Computed values

- Al5PSb4 (space group R3m, rhombohedral): PET-OMat-S (machine-learned potential) volume per atom 28.2 Å^3/atom
- LaRuCoB2 (space group I-4m2, tetragonal): optPBE-vdW volume per atom 14.8 Å^3/atom
- Sn2HfGeN4 (space group Cm, monoclinic), +1% uniaxial strain along [010]: r2SCAN volume per atom 15.5 Å^3/atom
- Nb6TiPt (space group Pm-3, cubic): LAK volume per atom 18.3 Å^3/atom
- SnGeSi6 (space group Pm, monoclinic): HSE06 volume per atom 22.0 Å^3/atom
- Na2NiO2 (space group R-3m, rhombohedral): HISS (remark: doubtful: it relaxed to a cell whose proportions differ from the given one's by over 8%) volume per atom 14.7 Å^3/atom [measured: Na2NiO2 (Cmc21): volume = 11.84 Å³/atom (diffraction)]
- Be3HgTe4 (space group P-43m, cubic), +1.5% biaxial strain in the (110) plane: PBEsol volume per atom 25.5 Å^3/atom
- Zr6AuSn (space group Pm-3, cubic): SG4 volume per atom 20.8 Å^3/atom